monoclinic C6H14O5 [C2] (at 3 GPa) was studied in DFT (LDA) (remark: doubtful), where its electron effective mass equals 1.64 m_e. Within Stillinger-Weber (force field), tetragonal HgCdSeTe [P-4m2] is found to have a min. optical phonon freq. at Γ (imag. as negative) of 42.88 cm-1. Within MACE-MPA-0 (machine-learned potential), trigonal Co5Ni2Si2Ge2 [P3m1] (-1% uniaxial strain along [11-20]) is found to have a volume of 12 Å3/atom. Within DFT (r2SCAN), tetragonal Hf2Cu2GaSiAs2 [P-4m2] is found to have an E_form of -0.6 eV per atom. monoclinic NiAgCu2 [P2/m] was studied in SevenNet-0 (machine-learned potential), where its bulk modulus K equals 131 GPa. P [Cmme] was studied in HSE06+D3(BJ), where its calculated Eg equals 0.0 eV. In the lab, P (black phosphorus (orthorhombic), Cmce) shows a band gap of 0.33 eV (4.4 K, scanning tunneling spectroscopy). Within r2SCAN+rVV10, trigonal Sn3HfS3Se5 [P3m1] (+2% biaxial strain in the (0001) plane) is found to have an a of 3.827 angstrom, a unit-cell edge length c of 24.12 angstrom, a ρ of 5.567 g/cc, a ⟨dNN⟩ of 2.658 angstrom, a minimum first-shell coordination distance d_min of S of 2.571 angstrom and a largest S–ligand distance in the first coordination shell of 2.624 angstrom. Within DFT (PBEsol), tetragonal K2ZrBr5Cl [I4mm] (remark: doubtful) is found to have a mh* (harmonic average over directions) of 1.002 m_e.